| Crystal | Symmetry | Case | Functional | Remark | Result | experiment |
|---|---|---|---|---|---|---|
| tetragonal RhAl3 | P4/mmm | - | PBEsol | without LO-TO splitting | highest optical phonon frequency at Γ 314 cm⁻¹ | - |
| rhombohedral ordered Mg0.4Zn0.6O | R3m | -1.6% biaxial strain in the (0001) plane | rigid-ion Morse (force field) | - | strain energy per atom 4.589 meV per atom; mean in-plane stress σ∥ (positive = tensile) -3.949 GPa | - |
| double perovskite Ba2MgWO6 | Fm-3m | +1.6% biaxial strain in the (001) plane | PBEsol | without LO-TO splitting | highest optical phonon frequency at Γ 797 cm⁻¹ | unstrained Ba2MgWO6 (Fm-3m): highest zone-centre phonon = 807 cm⁻¹ (300 K, Raman spectroscopy) |
| CsKPdF6 | F-43m | - | PBE | - | electron effective mass m* 3.06 m_e | - |
| Ta3SbO10 | Pm | +2.25% uniaxial strain along [010], other dimensions held | HSE06@PBE | - | calculated lowest direct bandgap 2.706 eV | - |
| rhombohedral SrNi2Bi2O8 | R-3 | - | PBE+U | - | maximum site-projected spin moment 1.760 μ_B | - |
| orthorhombic Sr2Mn2O5 | Pbam | -0.75% biaxial strain in the (010) plane | MACE-MPA-0 (machine-learned potential) | not the ground state | strain energy per atom 0.695 meV per atom; mean in-plane stress σ∥ (positive = tensile) -1.120 GPa | - |
| orthorhombic HfNiSi2 | Pmn21 | +1% biaxial strain in the (001) plane | PBE | - | electronic DOS in a window of about ±0.2 eV centered on the Fermi energy 0.293 states/eV per atom | - |
| anatase-type ZrO2 | I41/amd | +2% biaxial strain in the (001) plane, other dimensions held | r2SCAN | - | strain energy per atom 14.82 meV per atom; mean in-plane stress σ∥ (positive = tensile) 7.936 GPa | - |
| LiLaAg2 | P4/mmm | +1.6% uniaxial strain along [110], other dimensions held | PW91 | - | electronic DOS in a window of about ±0.2 eV centered on the Fermi energy 0.675 states/eV per atom; average Fermi velocity 5.113 10⁵ m/s; strain energy per atom 1.172 meV per atom; stress along the uniaxial loading direction (positive for tension) 0.860 GPa | - |
| tetragonal ordered AlSb0.5As0.5 | P-4m2 | - | PBEsol | - | electron effective mass m* 0.13 m_e | - |
| orthorhombic LaSn2 | Cmmm | - | MS2 | doubtful: it includes the strain energy of another functional's geometry | formation energy per atom -0.78 eV atom⁻¹ | - |